| crystal | space group | functional | remark | average volume per atom [Å³ per atom] | experimental value |
|---|---|---|---|---|---|
| NbW3Se2S2Te4 | Pm | PBE+D3(BJ) | - | 21.7 | - |
| Sc₂Sb₂S₃Te₃ | No. 8 | PBE+D3(BJ) | - | 26.7 | - |
| Cd2SeTe | P3m1 | SevenNet-0 (machine-learned potential) | - | 33.1 | - |
| BN (boron nitride) | No. 187 | rev-vdW-DF2 | - | 8.9 | BN (F-43m): volume 5.91 Å³/atom (diffraction) |
| HfZrS₄ | No. 12 | PET-OMat-S+D3(BJ) (machine-learned potential) | - | 21.7 | - |
| TaNbS₄ | No. 8 | PBE+D3(BJ) | - | 18.6 | - |
| KYCdN₂ | No. 115 | PW91 | - | 22.9 | - |
| Ca2Si2As2PBr3 | Cm | DFT (PBEsol) | - | 26.1 | - |
| Na₆ZnS₄ | No. 186 | r2SCAN meta-GGA | - | 21.2 | - |
| Nb3Cl8 | P-3m1 | PBE+D3(BJ) | - | 21.6 | - |
| CaMnSi | No. 129 | DFT (PBEsol) | - | 19.1 | volume 20.82 Å³/atom (diffraction) |
| BaSr₂Ti₂SnO₉ | No. 156 | rigid-ion Morse (force field) | - | 12.7 | - |
| La₄Zr₃O₁₂ | No. 148 | DFT (PBEsol) | - | 13.5 | - |
| Mg₃ZnO₄ | No. 215 | PET-OMat-S (machine-learned potential) | - | 12.3 | - |
| aragonite-type lead carbonate | - | DFT (PBEsol) | - | 13.3 | volume 13.54 Å³/atom (diffraction) |
| BaCaF₄ | No. 166 | DFT (PBEsol) | - | 16.4 | - |
| Zr4O4TeS3 | R3 | DFT (PBE) | - | 16.6 | - |
| ZrTiGe2Si2 | C2 | r2SCAN meta-GGA | - | 16.2 | - |
| NiPtAs₄ | No. 14 | PW91 | - | 17.5 | - |
| Al₂GeSiO₇ | No. 8 | r2SCAN meta-GGA | - | 10.4 | - |
| Ti₂TaAl₃ | No. 47 | DFT (PBEsol) | - | 15.9 | - |
| Te₂Se | No. 5 | PET-OMat-S+D3(BJ) (machine-learned potential) | - | 29.2 | - |
| Li₄Cl₃F | No. 221 | MACE-MPA-0 (machine-learned potential) | - | 15.8 | - |
| Sn2Pb2P2BrCl | P2/m | r2SCAN meta-GGA | - | 27.8 | - |
| alpha-GeTe | R3m | PET-MAD-S 1.6 (machine-learned potential) | - | 27.8 | GeTe (Fm-3m): volume 26.81 Å³/atom (diffraction) |
| Li₂CuO₂ (lithium cuprate) | No. 71 | DFT (PBEsol) | - | 9.7 | volume 9.62 Å³/atom (diffraction) |
| half-Heusler LiZnAs | F-43m | PET-OMAD-S (machine-learned potential) | - | 16.9 | - |
| LiSc₂AuO₄ | No. 12 | DFT (PBE) | - | 13.6 | - |
| diamond (carbon) | - | DFT (PBEsol) | - | 5.6 | volume 5.67 Å³/atom (293 K, diffraction) |
| PdPb2 | I4/mcm | RPBE | - | 25.6 | volume 22.95 Å³/atom (diffraction) |
| Nb₂W₂Mo | No. 12 | DFT-LDA | - | 15.8 | - |
| Fe3Co2Ni | Cmmm | MACE-MPA-0 (machine-learned potential) | doubtful: it relaxed to a cell whose proportions differ from the given one's by over 8% | 11.7 | - |